Computed values

Crystal; Symmetry; Case; Functional; Remark; Result; experiment
orthorhombic HfTi3NbN5; Imm2, #44; -; DFT-LDA; doubtful: it includes the strain energy of another functional's geometry; formation energy -1.98 eV per atom; -
cubic Fe2RhCo; Fm-3m, #225; (110) slab, d_slab = 4.1 Å; MACE-MPA-0 (machine-learned potential); -; surface energy 1.96 J/m²; -
rock-salt NaCl; Fm-3m, #225; Va_{Cl}[0] center, 32-atom simulation cell, Cl-rich chemical potentials; vdW-DF; doubtful: it includes the strain energy of another functional's geometry; formation energy 5.79 eV; -
orthorhombic MnCl2; Ccce, #68; Va_{Mn}[0] center, 24-atom simulation cell, Mn-rich chemical potentials; PBE+D3(BJ); doubtful; formation energy 3.13 eV; -
zinc-blende BP; F-43m, #216; S_{P} center, 1/27 substitution; GGA-PBEsol; -; "computed widest gap near the Fermi level 1.054 eV; computed gap between filled and empty levels 0.000 eV"; undoped BP (F-43m): band gap = 2.1 eV
orthorhombic Au2O3; Fdd2, #43; (010) slab, d_slab = 12.8 Å; GGA-PBEsol; -; surface energy 1.32 J/m²; -
trigonal Ga2CO; P3m1, #156; -; GGA-PBE; -; volume 12.8 Å³ per atom; -
triclinic Cd10Hg2SeSTe10; P1, #1; -; optB88-vdW; doubtful: the gap is so narrow that the bands may be inverted; hole mass (harmonic mean over directions) 0.081 m_e; -
Bi2OS2; -; ultrathin sheet; DFT-LDA; -; electron affinity 4.39 eV; -
Ga2SeS; R3m; sheet, 2 layers; PBE+D3(BJ); doubtful; electron affinity 3.73 eV; -
rhombohedral ordered Cd0.2Hg0.8S; R3m, #160; (11-20) slab, d_slab = 4.1 Å; MACE-MPA-0 (machine-learned potential); -; surface energy 0.14 J/m²; -
Hf3ZrV2Re6; P3m1; -; GGA-PBE; -; formation energy -0.41 eV per atom; -
Mn2CdSi; P4/mmm; (110) surface, 3.9 Å film; DFT-LDA; doubtful: it includes the strain energy of another functional's geometry; surface energy 1.59 J/m²; -
trigonal ordered Mg0.5Zn0.5O; P3m1, #156; -; GGA-PBEsol; -; volume 11.9 Å³ per atom; -
Cu2S; -; (001) film, about 8 Å thick, with Li for the outermost Cu; GGA-PBEsol; -; ionization energy 3.09 eV; -
trigonal ZnHgSSe; P3m1, #156; (11-20) slab, d_slab = 6.2 Å; GGA-PBE; -; "mean distance to the nearest neighbour 2.387 Å; distance between the film's outermost nuclei 4.463 Å; shortest distance between two atoms 2.271 Å"; -
trigonal ordered In0.75Ga0.25N; P3m1, #156; Va_{Ga}[0] center, 32-atom supercell, referenced to the pure elements; PBE+D3(BJ); doubtful: it includes the strain energy of another functional's geometry; formation energy 6.34 eV; -
hexagonal NbWS4; P-6m2, #187; Va_{Nb}[0] center, simulation box of 24 atoms; DFT-LDA; -; density of states within about 0.4 eV of the Fermi level 0.268 states/eV per atom; -
trigonal PbSbAsO6; P312, #149; (11-20) slab, d_slab = 10.4 Å; GGA-PBE; -; surface energy 0.72 J/m²; -
zinc-blende Si0.5Ge0.5; -; (110) slab, 6.0 Å slab, dangling bonds saturated with H; GGA-PBE; -; computed smallest direct gap 1.548 eV; -
alpha-SnO; -; -; DFT-LDA; -; volume 16.7 Å³ per atom; volume = 17.48 Å³/atom (diffraction)
monoclinic Ga4As2BrCl; Pm, #6; -; GGA-PBEsol; -; "density 4.178 g/cm³; mean distance to the nearest neighbour 2.449 Å; lattice constant a 5.910 Å; lattice constant b 3.956 Å; lattice constant c 9.249 Å; β of the conventional cell 90.65 °"; -
SnSiGe; Cm; (010) surface, 4.2 Å film, hydrogen-capped; GGA-PBE; -; electron affinity 3.15 eV; -
hexagonal CaEu; P-6m2, #187; -; r2SCAN meta-GGA; -; formation energy -0.03 eV per atom; -
CaBaHfZrO6; Pm; -; SevenNet-0 (machine-learned potential); -; formation energy -3.29 eV per atom; -
monoclinic SiC; Cm, #8; Al_{Si} center (site 6 of 6), 1/12 substitution; GGA-PBEsol; doubtful: the moment doesn't fit the electron count, so bands are partly filled on this k-mesh; "net spin moment of the cell 0.503 μB; largest spin moment on one atom 0.085 μB"; -
Sc2InN3; Immm; (010) surface, 6.8 Å film; PET-MAD-S 1.6 (machine-learned potential); -; surface energy 1.23 J/m²; -
Ruddlesden–Popper Cs2CdCl4; I4/mmm, #139; -; SevenNet-l3i5 (machine-learned potential); -; formation energy -1.68 eV per atom; formation enthalpy = -1326 kJ/mol, or -1.963 eV/atom (powder, 298.1 K, solution calorimetry)
SrZn2P2; P-3m1; Si substituting for P, 1 in 12; GGA-PBEsol; -; "lattice constant a 4.043 Å; lattice constant c 7.042 Å; mean distance from the doped site to its 4 nearest neighbours 2.444 Å; change in volume per atom 0.534 %"; -
monoclinic AsNbS4; Cm, #8; -; DFT-LDA; -; computed band gap 0.00 eV; -
orthorhombic NaCuSe; Cmme, #67; Sb_{Se} center, doped with 25% antimony and biaxially strained by +0.8% in the (110) plane; GGA-PBE; -; "lattice constant a 5.946 Å; lattice constant b 5.853 Å; lattice constant c 6.953 Å; mean distance from the doped site to its 4 nearest neighbours 2.605 Å; change in volume per atom 3.224 %"; -
orthorhombic WRuIr2O8; Cmmm, #65; W_{Ir}[0] center, simulation box of 24 atoms; GGA-PBE; -; density of states within about 0.4 eV of the Fermi level 0.334 states/eV per atom; -